r2SCAN+SOC gives hole carriers in SrZnO2 (Pnma) a Seebeck coefficient at 300 K (doping 1e+18 per cm³) of 705 μV/K, a Seebeck coefficient at 300 K (doping 1e+19 per cm³) of 506 μV/K, a Seebeck coefficient at 300 K (doping 1e+20 per cm³) of 307 μV/K and a Seebeck coefficient at 300 K (doping 1e+21 per cm³) of 112 μV/K.
r2SCAN meta-GGA predicts that RbZnPO4 (P21) has an elastic constant (C46) of -4.0 GPa.
In experiments on LaInO3 (orthorhombic perovskite, Pnma), the static permittivity is 23.7 (single crystal). r2SCAN meta-GGA predicts that LaInO3 (P63cm) has a static dielectric constant of 14.
r2SCAN+U and HSE06 predicts that BaCe2O4 (Pnma) has a static dielectric constant of 24.
r2SCAN+rVV10 predicts that Ge3Te2Se (P3m1) (temperature: 600 K) has a lattice thermal conductivity within one 100 nm grain (a) of 1.2 W/(m K), a lattice thermal conductivity within one 100 nm grain (b) of 1.2 W/(m K) and a lattice thermal conductivity within one 100 nm grain (c) of 0.61 W/(m K).
r2SCAN+U+rVV10 and HSE06 predicts that VMoO5 (Cm) (remark: signs depend on the cell's orientation) has a piezoelectric stress coefficient (e11) of 0.15 C/m², a piezoelectric stress coefficient (e12) of 0.61 C/m², a piezoelectric stress coefficient (e13) of -0.43 C/m², a piezoelectric stress coefficient (e15) of 0.12 C/m², a piezoelectric stress coefficient (e24) of 0.12 C/m² and a piezoelectric stress coefficient (e26) of -0.08 C/m².
HSE06+SOC predicts that hole carriers in Ti3TeO8 (P1) (remark: The holes are so heavy that they may hop rather than move in bands, which the calculation assumes) has a Seebeck coefficient at 900 K (doping 1e+18 per cm³) of 781 μV/K, a Seebeck coefficient at 900 K (doping 1e+19 per cm³) of 583 μV/K, a Seebeck coefficient at 900 K (doping 1e+20 per cm³) of 384 μV/K and a Seebeck coefficient at 900 K (doping 1e+21 per cm³) of 178 μV/K.
r2SCAN+rVV10 predicts that GeTaF7 (P21) has an energy above hull of 0.0 meV/atom, a cohesive energy of 5.13 eV/atom, a density of 5.47 g/cm³ and a formation energy with spin-orbit coupling of -3.063 eV/atom.
HSE06+SOC predicts that HgGa4As4S (R3m) has a undoped Seebeck coefficient (a, 600 K) of -531 μV/K, a undoped Seebeck coefficient (a, 900 K) of -370 μV/K, a undoped Seebeck coefficient (c, 600 K) of -849 μV/K and a undoped Seebeck coefficient (c, 900 K) of -578 μV/K.
r2SCAN meta-GGA predicts that AgInSnSe4 (I-4) has a refractive indices for light polarised (across c) of 2.797 and a refractive indices for light polarised (along c) of 2.817.
r2SCAN+U and HSE06 gives HfV3O9 (Cc) an electronic permittivity of 3.86, an ionic permittivity of 9.28, a refractive index of 1.97, a birefringence of 0.059, a reflectance below the gap of 0.106 and an electronic polarisability of 25.5 Å³ per formula unit.
r2SCAN+rVV10 gives 1T-HfTe2 a mean phonon frequency of 105 cm-1, a Debye temperature of the mean phonon frequency of 201 K, a widest phonon gap of 0 cm-1, a zero point energy of 19.5 meV/atom and an isochoric specific heat at 298 K of 0.168 J/(g K).